Calculated properties

- Nb$_{15}$Al (space group Pm$\bar{3}$m, No. 221): MACE-MPA-0 (machine-learned potential) polycrystalline longitudinal sound velocity 4.809 km/s, transverse sound velocity v$_{t}$ of the polycrystalline aggregate 1.512 km/s, θ$_{D}$ from the mean sound velocity 195.3 K
- MoSe$_{2}$ (space group P$\bar{6}$m2, No. 187), pressurized to 2 GPa: r2SCAN+D3(BJ) effective mass of electrons 0.56 m_e [experiment: MoSe2 (1H monolayer, P63/mmc): electron mass = 0.8 m_e (monolayer, temperature dependence of Shubnikov-de Haas oscillation amplitude)]
- GaIn$_{2}$N$_{3}$ (space group Imm2, No. 44): MS2 average volume per atom 14.0 Å³ per atom
- Hg$_{3}$Zn$_{4}$Te$_{7}$ (space group Cm, No. 8): SevenNet-l3i5 (machine-learned potential) average volume per atom 32.5 Å³ per atom